compound; symmetry; case; theory; calculated band gap [eV]; experiment
AlBP2; #156; (11-20) face, 7.0 Å film; HSE06@PBE; 1.9; -
ordered ZnSe0.5Te0.5; #160; (11-20) face, 4.2 Å film; PW91; 2.3; bulk ZnSe0.5Te0.5 (alloy, F-43m): band gap = 2.3 eV
Hf2SnPbSi4O16; #44; -; PBE; 1.3; -
wolframite InNbO4; -; -; PBE; 3.1; -
HfTaSi; #46; (010) face, 6.3 Å film; PBEsol; 0.0; -
TiO2; #62; (001) face, 13.5 Å film; PBEsol; 2.7; TiO2 (TiO2(B)): band gap = 3.0 eV (n-type)
In2ScGaO6; #146; -; HSE06; 3.8; -
ordered Ga0.5Al0.5As0.5Sb0.5; #25; -; HSE06; 0.9; -
rock-salt AgCl; Fm-3m; (001) surface, 14.0 Å film; HSE06@PBE; 2.5; bulk AgCl (Fm-3m): band gap = 3.2 eV (298 K)
HfThSi2O8; #119; (100) face, 3.4 Å film; r2SCAN; 4.3; -
BiSbTe3; #12; sheet, 2 layers; HSE06@PBE; 0.7; -
trigonal Te; P3221; (10-11) surface, 14.8 Å film; revPBE; 0.0; bulk Te (P3121): band gap = 0.34 eV (crystalline Te)
InAl2PAs2; #119; (100) face, 8.1 Å film; HSE06@PBE; 1.7; -
InSbSe3; #160; -; LDA (VWN); 0.3; InSbSe3 (α, orthorhombic): band gap = 1.1 eV
SnSi2; #44; -; r2SCAN; 0.5; -
WS2; #194; sheet, 4 layers; PBE; 1.1; WS2 (2H monolayer, P63/mmc): optical gap = 2.02 eV (monolayer, 300 K, photoluminescence)
PdAs2; C2/c; -; HSE06; 1.0; -
Rh2O3(II)-type In2O3; -; -; HSE06@PBE; 2.4; In2O3 (bixbyite, Ia-3): band gap = 2.7 eV (indirect, from optical absorption, approximate)
Na2LiGa3S3Se3; P31m; -; HSE06@PBE; 1.7; -
Mg2Pt3O8; #166; -; HSEsol; 3.4; -
YAlN2; #166; (11-20) face, 4.8 Å film; LDA; 0.3; -
zircon-type ZrSiO4; -; (110) face, 4.7 Å film; PBE; 3.9; bulk ZrSiO4 (I41/amd): band gap = 7.1 eV (estimate from synchrotron-excited luminescence spectra)
Hf3S2Se2Te2; C2/m; -; PBE+D3(BJ); 0.0; -
1T-HfSe2; #164; -; LDA; 0.2; band gap = 1.13 eV (CdI2 type, indirect, optical absorption)